We ran r²SCAN+rVV10 on YTbK$_2$Te$_4$ in #10 and found that its electron mass (along b) is 0.42 m_e, its electron mass (at 2° from a) is 0.43 m_e and its electron mass (at 2° from the normal to the ab plane) is 0.74 m_e.

We ran r²SCAN on In$_2$RhNiLa in #129 and found that its shear modulus is 20.7 GPa, its Young's modulus is 57.9 GPa, its Poisson ratio is 0.40, its density is 8.32 g/cm³, its hydrostatic bulk modulus is 96.6 GPa and its universal anisotropy index is 1.1.

We ran r²SCAN+U+rVV10 on NaMoCl6 in P42/m and found that its energy above hull is 24 meV/atom and its density is 2.74 g/cm³.

Measurements on Zn3Y (Pnma) find a formation enthalpy of -0.4099 eV/atom (powder, 298 K, zinc vapour pressure by dew point). When Zn$_3$Y in #62 is calculated with r²SCAN, the formation energy is -0.41 eV per atom.

We ran r²SCAN + spin-orbit coupling on CrCoRuSi in F-43m and found that its spin magnetisation is 0.73 T.

When ytterbium dibromide in #60 is calculated with r²SCAN+rVV10 shifted to the HSE06 gap, the refractive index at long wavelengths is 1.86, the electronic permittivity is 3.44, the refractive index at 589 nm is 1.91, the birefringence at long wavelengths is 0.035, the birefringence at 589 nm is 0.046 and the Abbe number is 18.

We ran r²SCAN on Ca$_2$P$_6$O$_{17}$ in #4 and found that its gap slope with pressure is 63.0 meV/GPa, its calculated gap slope with log volume is -2.36 eV, its calculated least direct gap slope with log volume is -2.08 eV and its hydrostatic bulk modulus is 37.4 GPa.

When Cu$_2$Ir$_4$B$_3$ in #38 is calculated with r²SCAN, the calculated band gap is 0.00 eV.

We ran r²SCAN + spin-orbit coupling on C$_{17}$H$_{11}$Cl$_2$N$_3$O in #2 and found that its r2SCAN gap with the coupling is 2.42 eV.

We ran r²SCAN on Rh$_4$TiHfMg$_2$ in #123 and found that its shear modulus is 83.9 GPa, its Young's modulus is 217 GPa, its Poisson ratio is 0.29, its density is 9.40 g/cm³, its hydrostatic bulk modulus is 175 GPa and its universal anisotropy index is 0.01.

When LiN$_3$H$_8$ in #20 is calculated with r²SCAN+rVV10, the mean Bader basin volume (Li) is 3.3 Å³, the mean Bader basin volume (N) is 18.0 Å³ and the mean Bader basin volume (H) is 3.8 Å³.

When Sc$_6$As$_2$P$_3$S in #12 is calculated with r²SCAN, the volume is 19.2 Å³ per atom.

When Pd$_2$CaBa$_3$ in #12 is calculated with r²SCAN+rVV10, the shear modulus is 6.4 GPa, the Young's modulus is 16.9 GPa, the Poisson ratio is 0.31, the density is 4.47 g/cm³, the hydrostatic bulk modulus is 13.6 GPa and the universal anisotropy index is 1.0.

We ran HSE on CuNdSi in #194 (remark: 4f levels left out) and found that its calculated band gap is 0.00 eV.

We ran r²SCAN on Hf2TiZn5 in I4/mmm and found that its states at the Fermi level per eV per atom of its element (Hf 5d) is 0.73, its states at the Fermi level per eV per atom of its element (Ti 3d) is 0.80 and its states at the Fermi level per eV per atom of its element (Zn 3d) is 0.010.

We ran r²SCAN+rVV10 on Pu$_2$RbBr$_6$ in #162 and found that its bulk modulus is 14 GPa.